First-principles data

| Crystal | Symmetry | Case | Method | Result | experimental value |
|---|---|---|---|---|---|
| Zr2PbGeS6Se2 | Cm | at 6 GPa | DFT-LDA | computed band gap 0.3 eV | - |
| wurtzite-stannite Cu2CdGeS4 | Pmn21 | - | HSE | volume 20 Å³/atom | volume 19.85 Å³/atom (diffraction) |